Simulation summary

MgZnSSe in P3m1 by PBE → density 3.562 g/cm³, mean distance to the nearest neighbour 2.418 Å, lattice constant a 4.053 Å, lattice constant c 6.578 Å, mean distance from the Mg site to its 4 nearest neighbours 2.497 Å
Nb₃V₃As₂ in R32, uniaxially strained by +0.8% along [112̄0] by PBE → lattice constant a 7.012 Å, lattice constant c 8.550 Å, density 7.914 g/cm³, mean distance to the nearest neighbour 2.539 Å, shortest distance from As to its first shell of neighbours 2.718 Å, longest distance from As to its first shell of neighbours 2.814 Å
cubic PbZrO3 in Pm-3m by r2SCAN → volume 14.4 Å³ per atom; vs observed: PbZrO3 (Pbam): volume = 14.27 Å³/atom (100 K, diffraction)
Mo₂SeTe₃ in P3m1, (0001) biaxial strain, ε = +1.5% by PBE+D3(BJ) → calculated band gap 0.39 eV
AlCu₂InO₄ in C2/m by MACE-MPA-0 (machine-learned potential) → lowest optical phonon at the zone centre (negative if imaginary) 81.26 cm⁻¹
MgSiO₃ in Cm by SevenNet-0 (machine-learned potential) (remark: doubtful: it relaxed to a cell whose proportions differ from the given one's by over 8%; without LO-TO splitting) → highest zone-center phonon 989 cm⁻¹; vs observed: MgSiO3 (R-3): highest zone-centre phonon = 802 cm⁻¹ (powder, 293 K, Raman spectroscopy)
TaSTe in P6̄m2 by rVV10 → lowest optical phonon at the zone centre (negative if imaginary) 18.60 cm⁻¹
BaN2 in C2/c, -1.2% uniaxial strain along [100] by r2SCAN → lattice constant a 7.079 Å, lattice constant b 4.427 Å, lattice constant c 7.293 Å, density 4.973 g/cm³, mean distance to the nearest neighbour 1.694 Å, shortest distance from Ba to its first shell of neighbours 2.646 Å; vs observed: BaN2 (C2/c): a = 7.161, b = 4.378, c = 7.219 Å (298 K, powder X-ray diffraction, on the paper's own axes)
α-Si₃N₄ in P31c, uniaxially strained by -0.8% along [0001] by PBEsol → volume 10.5 Å³ per atom; vs observed: unstrained Si3N4 (P31c): volume = 10.49 Å³/atom (diffraction)
Cu₃PAs in P6̄m2, P = 8 GPa by PBEsol → lattice constant a 3.697 Å, lattice constant c 6.616 Å, density 6.289 g/cm³, mean distance to the nearest neighbour 2.197 Å, shortest distance from As to its first shell of neighbours 2.432 Å, longest distance from As to its first shell of neighbours 2.432 Å
chromite (FeCr₂O₄), uniaxially strained by -1% along [110] by PBEsol (remark: doubtful) → density of states within about 0.4 eV of the Fermi level 0.452 states/eV per atom, spin polarisation near the Fermi level 85.01 %
cubic diamond (C) by HSE06 → calculated band gap 5.28 eV; vs observed: band gap = 5.45 eV (diamond, 298 K)